Computed values

At the HSE06 level, Y_Ba in double perovskite barium lutetium tantalate (1 of 8 replaced) shows a calculated widest gap in the density of states around E_F of 4.968 eV and a calculated highest occupied to lowest unoccupied eigenvalue gap of 0.000 eV.

At the PBEsol+DMFT level, CrLiCs2Br6 (P-3m1) shows a largest paramagnetic-state d-shell local moment at long times of 3.161 Bohr magnetons and a largest instantaneous d-shell magnetic moment of 3.331 Bohr magnetons.

According to r²SCAN+rVV10, Mn substituting for Sc in YSc2Pt9 (P4/mmm) (1 in 4) has a N(E) within ~0.4 eV of E_F of 0.657 states/eV per atom, a spin polarisation near the Fermi level of 5.00 %, a net μ_spin per cell of 4.915 Bohr magnetons and a largest atomic spin magnetic moment of 4.250 Bohr magnetons.

At the GGA-PBEsol level, CrTa2 (I4/mmm) shows a N(E) within ~0.4 eV of E_F of 1.108 states/eV per atom.

At the LDA+SOC level, Ge_Sb (next to 6 Zr) in BiZrHfSb (P-3m1) (1 of 8 replaced) shows an energy of substitution of -0.69 eV.

According to PET-OMat-S (machine-learned potential), Au3PtZr2Hf2 (I4mm) has a cell volume per atom of 19.6 Å³/atom.

At the DD-RSH-CAM level, ordered Hf0.5Zr0.5S0.75Se1.25 (Pm) shows a calculated widest gap in the density of states around E_F of 1.219 eV and a calculated highest occupied to lowest unoccupied eigenvalue gap of 1.219 eV.

According to GGA-PBEsol, Al_Sn in SnHf2SSe5 (P3m1) (1 of 4 replaced) (remark: doubtful) has a net μ_spin per cell of 0.000 Bohr magnetons and a largest atomic spin magnetic moment of 0.000 Bohr magnetons.

Experimentally, Pb3O4 (P42/mbc) has a volume of 18.20 Å³/atom (293 K, diffraction). At the GGA-PBEsol level, Pb3O4 (P42/mbc) shows a cell volume per atom of 18.4 Å³/atom.

According to MS-PBEl, a neutral Ga interstitial in AuGa2Se4 (P-42m) (28-atom cell) has a N(E) within ~0.4 eV of E_F of 0.239 states/eV per atom.

At the r²SCAN level, a (101) slab of Co2BaSi2 (approximately 11 Å thick, indexed in the ordered unit cell, with As on the outermost Si sites) (remark: doubtful) shows an electron work function of 4.25 eV.

At the rVV10 level, a neutral W interstitial in Ta2W3S5Se5 (Cm) (30-atom cell, from the pure elements) shows a formation energy E_f of 1.87 eV.

According to HSE06, Ca3ZnO4 (Pmn21) has a calculated widest gap in the density of states around E_F of 3.984 eV and a calculated highest occupied to lowest unoccupied eigenvalue gap of 3.984 eV.

At the PET-OMAD-S (machine-learned potential) level, HfTaNb (P3m1) shows a Hill-averaged shear modulus G_H of 29.99 GPa, a modulus of elasticity (Hill average) of 83.69 GPa, a c11 of 172.1 GPa, a c12 of 129.6 GPa, a c13 of 103.9 GPa and a c33 of 180.7 GPa.

According to HSE06, the (010) surface plane of Rh2O3(II)-type gallium sesquioxide (10.0 Å thick layer) has an E_surf of 1.59 J/m2.

According to r²SCAN, PtCoZr4 (P4/mcc) has a lattice parameter a of 6.484 angstrom, a c lattice constant of 5.507 angstrom, a density ρ of 8.879 g/cm^3, an avg. NN distance r_NN of 2.710 angstrom and a shortest interatomic distance of 2.701 angstrom.

At the HSE06 level, Pb_Al (site 3 of 3) in SnAl6ZnN8 (P-42m) (1 of 12 replaced) shows a calculated highest occupied to lowest unoccupied eigenvalue gap of 0.000 eV.

At the BEEF-vdW level, Al3GaLa (I4mm) shows a N(E) within ~0.2 eV of E_F of 0.522 states/eV per atom.

At the sX-LDA level, Ti_Hf in a sheet of hafnium(IV) sulfide (Ti doping level: 11.1%) shows a calculated widest gap in the density of states around E_F of 1.367 eV and a calculated highest occupied to lowest unoccupied eigenvalue gap of 1.367 eV.

At the mBEEF level, a neutral C interstitial in MgLaSn (P63/mmc) (36-atom cell, from the pure elements) (remark: doubtful: it includes the strain energy of another functional's geometry) shows a formation energy E_f of 1.43 eV.

According to SevenNet-l3i5 (machine-learned potential), K2SCl4Br2 (I4/m) (remark: without LO-TO splitting) has a highest optical phonon frequency at Γ of 267 cm⁻¹.

At the r²SCAN level, Mg_Co^{0} in Al3CoMg2 (P6_3/mmc) (36-atom supercell, referenced to the pure elements) shows a formation energy E_f of 1.25 eV.

According to HSE06, P_S in FeLiCsS2 (Cmme) (1 of 12 replaced) (remark: doubtful: the cells may be in different spin or electronic states, so their differences needn't come from the stated change) has an energy of substitution of 2.19 eV.

According to r²SCAN, barium bismuth oxyborate (C2/m) (remark: doubtful) has a m_h* (harmonic average over directions) of 3.024 m0.

At the HSE06 level, CSi7 (C2/m) shows a calculated band gap of 0.00 eV.

According to r²SCAN+rVV10, Fe substituting for Pt (site 1 of 4) in CoPt4Ni3Si8 (Pm) (1 in 8) has a N(E) within ~0.4 eV of E_F of 0.256 states/eV per atom.

At the r²SCAN level, Sc substituting for Nb (next to 4 Nb and 4 Ti) in TiNb3 (P4/mmm) (16.7% Sc) shows a N(E) within ~0.4 eV of E_F of 1.427 states/eV per atom.

At the SCAN level, H_i^{0} in lead tetragermanate (C2) (28-atom supercell, referenced to the pure elements) (remark: doubtful: it includes the strain energy of another functional's geometry) shows a formation energy E_f of 1.63 eV.

At the GGA-PBEsol level, the (010) surface of Ga2AlP3 (Cc) (5.8 Å film) shows a calculated band gap of 0.39 eV.

According to AM05, InRhZrMg (F-43m) has a calculated widest gap in the density of states around E_F of 0.448 eV and a calculated highest occupied to lowest unoccupied eigenvalue gap of 0.448 eV.

According to HISS, the (010) surface plane of AlSr2GeP (P2_1/m) (4.2 Å thick layer) has a conduction band minimum below the vacuum level of 1.78 eV.

At the HISS level, a (100) slab of ordered Hf0.5Zr0.5SnS4 (thickness of about 12 Å, with substitution of the outermost S by Se) shows a conduction band minimum below the vacuum level of 5.16 eV.